DFT results

ordered Mg<sub>0.4</sub>Hg<sub>0.2</sub>Zn<sub>0.4</sub>Te (Imm2), neutral Zn on the Mg site (Zn<sub>Mg</sub>), periodic cell with 30 atoms by N12 -> calculated maximum bandgap in the neighbourhood of the Fermi energy 0.816 eV, calculated energy of the lowest unoccupied state relative to the highest occupied state 0.816 eV
FrRb2Br3 (P-3m1), neutral Br vacancy (next to 3 Fr and 3 Rb), 24-atom cell by DD-RSH-CAM -> calculated maximum bandgap in the neighbourhood of the Fermi energy 4.928 eV, calculated energy of the lowest unoccupied state relative to the highest occupied state 1.621 eV, net μ<sub>spin</sub> per cell 1 μ_B, maximum local spin moment 0.028 μ_B
alpha-quartz GeO2 (P3121) by HSE12 -> calculated maximum bandgap in the neighbourhood of the Fermi energy 6.200 eV, calculated energy of the lowest unoccupied state relative to the highest occupied state 6.200 eV [experimental value: band gap = 6.6 eV (hexagonal, quartz type)]
LiScTi2O6 (Pmc21), neutral O vacancy (next to 1 Li and 2 Ti), 40-atom cell by r2SCAN meta-GGA -> calculated maximum bandgap in the neighbourhood of the Fermi energy 3.133 eV, calculated energy of the lowest unoccupied state relative to the highest occupied state 0.514 eV
Li2Ti6O13 (C2/m), Sn substituting for Ti (site 2 of 3), 1 in 12 by r2SCAN0 -> calculated maximum bandgap in the neighbourhood of the Fermi energy 5.573 eV, calculated energy of the lowest unoccupied state relative to the highest occupied state 5.573 eV [experimental value: undoped Li2Ti6O13 (C2/m): band gap = 3.52 eV (powder)]
ordered Cd<sub>0.5</sub>Zn<sub>0.5</sub>Se<sub>0.75</sub>Te<sub>0.25</sub> (Pm) by HSE06 hybrid DFT -> calculated maximum bandgap in the neighbourhood of the Fermi energy 1.658 eV, calculated energy of the lowest unoccupied state relative to the highest occupied state 1.658 eV
cubic SrTiO<sub>3</sub> (Pm-3m) by AM05+U -> calculated maximum bandgap in the neighbourhood of the Fermi energy 2.384 eV, calculated energy of the lowest unoccupied state relative to the highest occupied state 2.384 eV [experimental value: band gap = 3.2 eV (powder, photoelectrochemical photocurrent spectrum)]
Bi4V2O11 (P-1), Ge substituting for Bi (site 1 of 2), 1 in 8 by r2SCAN meta-GGA (remark: doubtful) -> calculated maximum bandgap in the neighbourhood of the Fermi energy 2.017 eV